Calculated properties

Measurements on bulk GaN (hexagonal, P63mc) find a band gap of 3.44 eV (298 K). When the (10-10) surface of wurtzite GaN (P63mc) (11.2 Å film) is calculated with HSE06@PBE, the calculated E_gap is 2.64 eV.
We ran GGA-PBEsol on Fe substituting for Co in Co2Al3 (C2/m) (16.7% Fe) and found that its lattice constant a is 8.585 angstrom, its b is 2.738 angstrom, its c lattice constant is 6.466 angstrom, its average distance from the dopant site to its 12 nearest neighbors is 2.583 angstrom and its volume change per atom is 0.014 %.
We ran GGA-PBE on Si_{Ga} (next to 1 As and 3 P) in InGa2PAs2 (P3m1) (1 in every 8 substituted) and found that its lattice constant a is 4.119 angstrom, its c lattice constant is 10.08 angstrom, its average distance from the dopant site to its 4 nearest neighbors is 2.392 angstrom and its volume change per atom is 0.031 %.
We ran GGA-PBEsol on the (001) facet of AgP2 (P21/c) (3.6 Å thick film) and found that its workfunction is 5.15 eV.
Experimentally, Zn3P2 (P42/nmc) has a band gap of 1.5 eV. When Zn3P2 (Ia-3) is calculated with rSCAN, the calculated widest band gap in the vicinity of the Fermi level is 0.627 eV and the calculated energy gap between occupied and unoccupied states is 0.627 eV.
In experiments on InP (zinc blende, F-43m), the electron affinity is 4.38 eV (300 K). When the (10-10) facet of wurtzite InP (14.2 Å thick film) is calculated with LDA, the E_vac − E_CBM is 4.39 eV.
When the (001) facet of MnP-type NiSi (Pnma) (11.2 Å thick film) is calculated with revPBE (remark: doubtful: it includes the strain energy of another functional's geometry), the surface energy is 1.72 J/m2.
We ran GGA-PBE on Ga_{Si} in WGeSi (C2/m) (1 in every 12 substituted) and found that its near-Fermi-level density of states (DOS, window half-width ≈ 0.4 eV) is 0.209 states/eV per atom.
We ran SevenNet-0 (machine-learned potential) on the (11-20) surface of GaInSb2 (P3m1) (6.6 Å film) and found that its surface energy is 0.29 J/m2.
We ran GGA-PBEsol on Si_{P} in In2PSb (R3m) (14.3% Si substitution) and found that its lattice constant a is 4.355 angstrom, its c lattice constant is 21.84 angstrom, its average distance from the dopant site to its 4 nearest neighbors is 2.589 angstrom and its volume change per atom is 0.116 %.
When N_{O} in Li2PdO2 (Immm) (6.25% N substitution) is calculated with r2SCAN0 (remark: doubtful), the calculated widest band gap in the vicinity of the Fermi level is 3.273 eV.
We ran revTPSS on the (11-20) surface of Mg2Cl3Br (P-6m2) (10.8 Å film) (remark: doubtful: it includes the strain energy of another functional's geometry) and found that its surface energy is 0.01 J/m2.
When W2Se3Te (Pmn21) is calculated with rev-vdW-DF2, the calculated E_gap is 0.84 eV.
We ran GGA-PBEsol on the (100) facet of Si2CGe (Pmn21) (8.5 Å thick film) and found that its valence band maximum below the vacuum level is 4.83 eV.
We ran GGA-PBE on Bi substituting for Se (site 3 of 3) in a sheet of Sb4Se3Te3 (1 in 6) (remark: doubtful: the moment doesn't fit the electron count, so bands are partly filled on this k-mesh) and found that its M_tot per cell is 0.784 μ_B and its highest spin moment of any atom is 0.091 μ_B.
When the (100) facet of YAl2N3 (P21/m) (11.1 Å thick film) is calculated with AM05 (remark: doubtful: it includes the strain energy of another functional's geometry), the surface energy is 3.05 J/m2.
When Cd3Zn2S3Te2 (P1) is calculated with HSEsol, the calculated E_gap is 1.47 eV.
When FeCo2Pd5 (Pm) is calculated with MACE-MPA-0 (machine-learned potential), the E_form is 0.00 eV/atom.
We ran GGA-PBE on an atomically thin sheet of MgSnI4Br2 and found that its average nearest-neighbor distance ⟨dNN⟩ is 2.789 angstrom, its z_max − z_min of the atomic positions is 3.462 angstrom, its lattice constant a is 7.156 angstrom, its b is 12.52 angstrom, its average nearest-neighbor distance around Br (CN = 2) is 2.701 angstrom and its average nearest-neighbor distance around I (CN = 2) is 2.918 angstrom.
When Mg4ZnO5 (C2/m) is calculated with WC (remark: doubtful: it includes the strain energy of another functional's geometry), the E_form is -2.58 eV/atom.
We ran r²SCAN on TaVC (P3m1) and found that its near-Fermi-level density of states (DOS, window half-width ≈ 0.2 eV) is 0.317 states/eV per atom and its average band velocity magnitude at EF is 2.931 10⁵ m/s.
Experiment gives NaBaP (P-62m) a volume of 28.37 Å³/atom (diffraction). We ran MACE-MPA-0+D3(BJ) (machine-learned potential) on NaBaP (P-62m) and found that its cell volume per atom is 27.4 Å³ per atom.
We ran GGA-PBE on Ca substituting for Y in La3Y (P63/mmc) (1 in 6) and found that its lattice constant a is 7.540 angstrom, its c lattice constant is 6.001 angstrom, its average distance from the dopant site to its 12 nearest neighbors is 3.794 angstrom and its volume change per atom is 0.835 %.
We ran MACE-MPA-0 (machine-learned potential) on Hf2ZnHgO6 (R3) and found that its G_Hill is 29.11 GPa, its isotropic Young's modulus in the Voigt–Reuss–Hill (VRH) scheme is 78.75 GPa, its maximum phonon frequency at Γ (simulation cell) is 673.2 1/cm, its isotropic Poisson ratio (VRH) is 0.353, its longitudinal sound velocity vl (polycrystalline) is 3.732 km s⁻¹ and its transverse elastic wave velocity in the polycrystal is 1.780 km s⁻¹.
When the (110) facet of BaMg2N2 (P2/m) (10.7 Å thick film) is calculated with r2SCAN+D4, the near-Fermi-level density of states (DOS, window half-width ≈ 0.2 eV) is 0.061 states/eV per atom.
When Bi_{Te} in Cd2SeTe (P3m1) (1 in every 9 substituted) is calculated with LDA (remark: doubtful), the M_tot per cell is 0.026 μ_B and the highest spin moment of any atom is 0.004 μ_B.
When Sn2SiGeS4Se4 (C2) is calculated with GGA-PBEsol, the average electron effective mass is 0.28 m0.
We ran GGA-PBEsol on CuAu-ordered InGaP2 (P-4m2) and found that its cell volume per atom is 22.6 Å³ per atom.
When Hf_{Sn} (q = 0) in HfSnO4 (Cmmm) (+1.6% biaxial strain in the (100) plane ({110} in the parent tetragonal cell), 24-atom supercell) is calculated with HSE06@PBE, the calculated widest band gap in the vicinity of the Fermi level is 3.951 eV and the calculated energy gap between occupied and unoccupied states is 3.951 eV.
When TiS2 (P-3m1) is calculated with LDA (VWN), the near-Fermi-level density of states (DOS, window half-width ≈ 0.2 eV) is 0.207 states/eV per atom and the average band velocity magnitude at EF is 3.558 10⁵ m/s.
When Fe8Co4NiPd3 (Pmm2) is calculated with GGA-PBEsol (remark: doubtful: the cell and its end members may not have kept one structure), the energy of mixing ΔE_mix (reference states: Fe2CoNi and Fe2CoPd, both in space group Pmma) is 37.96 meV per atom.
When the (11-20) facet of Li3N-type Na3N (6.6 Å thick film) is calculated with RPBE+D3 (remark: doubtful), the workfunction is 2.78 eV.